Computed values

Compound  Symmetry  System  Theory  Result  expt.
orthorhombic Pt₂TiO₆  Pbcn  -  r²SCAN+U  B0 240 GPa  -
orthorhombic iodine bromide  Pnma  -  r²SCAN+D4  net magnetization 0.00 μB/atom  -
orthorhombic Ba₁₁AlSb₃As₆  Iba2  -  r²SCAN  modulus of elasticity in shear 16 GPa; E-modulus 39 GPa  -
tungstenite (tungsten disulphide)  P6₃/mmc  temperature: 300  r²SCAN+D4  lattice thermal conductivity along the c axis at room temperature (BTE, r2SCAN) 2.97 W/(m K); gain in phonon thermal conductivity at room temperature on removing isotope scattering (r2SCAN with a dispersion correction) 35.6 %  thermal conductivity = 2.9 W/(m K) (along c, 295 K, frequency-domain thermoreflectance)